Q: What does HSE give for CuTiTaO5 [C2/m, No. 12]?
A: The theoretical band gap is 2.22 eV.

Q: What does r²SCAN give for the (11-1) surface of Dy2O2(O2) [C2/m] (remark: 4f levels left out)?
A: The IP is 5.56 eV.

Q: What does r²SCAN+rVV10 give for TaNbSi4 [F222]?
A: The theoretical band gap is 0.00 eV.

Task: estimate the r²SCAN result for TlLaSe2 [R-3m, No. 166].
Answer: shear modulus 20 GPa and elastic modulus 52 GPa

Task: estimate the HSE result for CoCrO3 [R-3, No. 148].
Answer: theoretical band gap 3.89 eV

Task: estimate the r²SCAN result for InHf3S6 [P-31m, No. 162].
Answer: formation energy from the elements -1.59 eV/atom

Task: estimate the HSE result for Sr2Mn2OF6 [Fd-3m, No. 227].
Answer: theoretical lowest direct bandgap 4.05 eV

Q: What does r²SCAN give for Ti2W3N5 [C2, No. 5]?
A: The mean atomic volume is 9.8 Å³/atom.

Q: What does HSE06+D3 give for Mg4As2Te [R-3m, No. 166]?
A: The theoretical band gap is 1.39 eV.

Task: estimate the r²SCAN+rVV10 result for AgCd2AlSe4 [I-42m, No. 121].
Answer: formation energy from the elements -0.72 eV/atom

Q: What does r²SCAN+rVV10 give for MgSnN2 [P-4m2, No. 115]?
A: The density ρ is 5.15 g/cm^3, the E_compound − E_competing phases is 29 meV/atom and the cohesive energy is 4.24 eV/atom.

Task: estimate the r²SCAN result for MgPd2Pb [Fm-3m, No. 225].
Answer: mean atomic volume 17.8 Å³/atom

Q: What does r²SCAN give for the (01-1) surface of Al6F19 [P1] (remark: perhaps lowered by a distortion)?
A: The surface energy σ is 0.92 J m-2.

Q: What does r²SCAN give for the (112) surface of W4Mo [I4/mmm]?
A: The surface energy σ is 3.73 J m-2.

Q: What does a hybrid's calculation of manganese's light (HSE06 ΔSCF on r²SCAN+U's structure, scaled to measurement) give for Mg(BF4)2 [P-3m1, No. 164]?
A: The Eem(Mn²⁺) is 2.34 eV.

Task: estimate the r²SCAN+rVV10 result for the (001) surface of Cd7P2O4S6F4 [P-4].
Answer: semilocal IP 7.59 eV and depth of the conduction band minimum below the vacuum level in semilocal DFT 5.80 eV

Q: What does GGA-PBEsol give for the (01-12) face of ZrTiTc [P3m1, No. 156]?
A: The surface energy σ is 2.10 J m-2.

Task: estimate the a hydrogen-like model (on r²SCAN's band mass) result for a Ca atom occupying an Y lattice site in Y2O2Se [P-3m1, No. 164] (remark: a hydrogen-like estimate).
Answer: acceptor ionization energy 0.07 eV and ionization energy of the deepest defect level, measured from the nearer band edge 0.07 eV

Q: What does r²SCAN+rVV10 give for Cs5BiHfO3 [Cmc21]?
A: The theoretical lowest direct bandgap is 0.08 eV.

Q: What does r²SCAN give for Hf2Hg4Zn [P4/mmm, No. 123]?
A: The mean atomic volume is 20.9 Å³/atom.

Task: estimate the r²SCAN result for Co15OsAl15B [Cm, No. 8].
Answer: mean atomic volume 11.3 Å³/atom

Q: What does r²SCAN give for MgTiNb7Ge4C6 [Pm, No. 6]?
A: The bulk elastic modulus is 135 GPa.

Task: estimate the r²SCAN result for the (11-1) surface of Sr2ErNbO6 [C2/m].
Answer: surface energy σ 1.17 J m-2

Task: estimate the r²SCAN result for the (105) face of Mn3Os2Ir4 [I4/mmm, No. 139].
Answer: electron work function 4.72 eV

Task: estimate the r²SCAN result for the (110) face of Ba8Sr7Hg(O2)16 [P1, No. 1].
Answer: surface energy σ 0.36 J m-2

Q: What does r²SCAN give for CaMgTe2 [R-3m, No. 166]?
A: The theoretical band gap is 2.20 eV.

Q: What does HSE give for Gd3LuPa4O16 [P-4m2, No. 115]?
A: The theoretical band gap is 4.26 eV.

Task: estimate the r²SCAN result for Pd5Be4P [P4/mmm, No. 123].
Answer: magnetic moment 0.00 Bohr magnetons per atom

Q: What does r²SCAN give for the (010) face of MoAlSi [Fdd2, No. 43] (remark: on (010), nearest to Mo)?
A: The dissociation barrier of adsorbed H2 (r2SCAN) is 0.06 eV, the r2SCAN saddle-point energy for H2 dissociation is -0.71 eV and the DFT-r2SCAN energy of side-by-side H2 dissociation products is -1.03 eV.

Q: What does r²SCAN+rVV10 give for the (010) face of PbSnP4N8 [Pc, No. 7]?
A: The surface energy σ is 1.65 J m-2.

Q: What does HSE give for LiAgGa2O4 [P-3m1, No. 164]?
A: The theoretical band gap is 2.98 eV.

Task: estimate the r²SCAN+U result for Li2MnHfO4 [P4122, No. 91].
Answer: formation energy from the elements -2.79 eV/atom